Stillinger-Weber (force field) run on ZnHg4Se2Te3 (space group I-4m2, tetragonal) (remark: without LO-TO splitting) finished: highest zone-center phonon frequency = 261 cm⁻¹
PET-MAD-S 1.6 (machine-learned potential) run on Mo2WSi6 (space group C222, orthorhombic) (remark: without LO-TO splitting) finished: highest zone-center phonon frequency = 417 cm⁻¹
PBEsol run on ZnGeN2 (space group I-42d), +0.5% biaxial strain in the (001) plane (remark: without LO-TO splitting) finished: highest zone-center phonon frequency = 742 cm⁻¹ [experiment: unstrained ZnGeN2 (Pna21): highest zone-centre phonon 785.9 cm⁻¹ (single crystal, polarized micro-Raman)]
HSE06 run on scandium oxyorthosilicate (Sc2SiO5) (space group Cmc2_1, orthorhombic) (remark: without LO-TO splitting) finished: highest zone-center phonon frequency = 1032 cm⁻¹
PBEsol+D3 run on ordered Ba0.5Sr0.5Te (space group R-3m, rhombohedral), uniaxial ε_[11-20] = +3%, ε⊥ = 0 (remark: without LO-TO splitting) finished: highest zone-center phonon frequency = 135 cm⁻¹
PBEsol run on geikielite (magnesium metatitanate) (space group R-3, rhombohedral), under uniaxial strain of -4.5% in the [0001] direction (remark: without LO-TO splitting) finished: highest zone-center phonon frequency = 709 cm⁻¹ [experiment: unstrained MgTiO3 (R-3): highest zone-centre phonon 714 cm⁻¹ (powder, 293 K, Raman spectroscopy)]
PET-MAD-S 1.6 (machine-learned potential) run on SrLaAu2P2 (space group P-3m1, trigonal), using the SrLaPt2P2 cell parameters (remark: without LO-TO splitting) finished: highest zone-center phonon frequency = 277 cm⁻¹
r2SCAN run on MgCuPd2 (space group P4/mmm, tetragonal), using the MgPtPd2 cell parameters (remark: without LO-TO splitting) finished: highest zone-center phonon frequency = 246 cm⁻¹
PET-MAD-S 1.6 (machine-learned potential) run on Sc2PdAl6 (space group P-3m1) (remark: without LO-TO splitting) finished: highest zone-center phonon frequency = 373 cm⁻¹
PET-MAD-S 1.6 (machine-learned potential) run on Rb2LiIrCl6 (space group I4/m, tetragonal) (remark: doubtful; without LO-TO splitting) finished: highest zone-center phonon frequency = 340 cm⁻¹
r2SCAN run on CaNiZnAl2 (space group I4mm, tetragonal), using the SrNiZnAl2 cell parameters (remark: without LO-TO splitting) finished: highest zone-center phonon frequency = 288 cm⁻¹
r2SCAN run on Ag3SeF (space group R3, rhombohedral) (remark: without LO-TO splitting) finished: highest zone-center phonon frequency = 282 cm⁻¹